DFT results

We ran r2SCAN on TiIrCu [Cmcm, No. 63] and found that its atomic volume is 14 A^3/atom.

We ran r2SCAN on copper aluminum disulfide [R3̄m, No. 166] and found that its static relative permittivity is 9. As measured, CuAlS2 (I-42d) has a static permittivity of 7.

When CuHg₂AlSeS₃ [Cm, No. 8] is calculated with r2SCAN, the crystallographic density Dx is 6.096 g/cc, the nearest-neighbor distance averaged over all atoms is 2.366 angstrom, the a is 7.977 angstrom, the b lattice parameter is 7.889 angstrom, the cell length c is 7.012 angstrom and the β (conventional cell) is 124.6 deg.

When Ag2VPO6 [C2/m] (at 4 GPa) is calculated with r2SCAN (remark: without LO-TO splitting), the highest phonon wavenumber at q = 0 (without LO–TO splitting) is 1085 cm-1.

When BaSrCuAs₂ [Cmc2₁, No. 36] (+4.5% shear strain between [001] and [010]) is calculated with PBEsol (remark: without LO-TO splitting), the highest phonon wavenumber at q = 0 (without LO–TO splitting) is 211 cm-1.

We ran HSEsol on ScSb₂ [I4/mcm, No. 140] and found that its mean density of states in a window of roughly ±0.2 eV centred on EF is 0.483 states/eV per atom.

When Co₂AlSi [P4/mmm, No. 123] is calculated with SevenNet-0 (machine-learned potential) (remark: without LO-TO splitting), the highest phonon wavenumber at q = 0 (without LO–TO splitting) is 337 cm-1.

We ran WC on Ti₃Pd₅ [P4/mmm, No. 123] (+3% biaxial strain in the (001) plane) and found that its mean density of states in a window of roughly ±0.2 eV centred on EF is 0.659 states/eV per atom.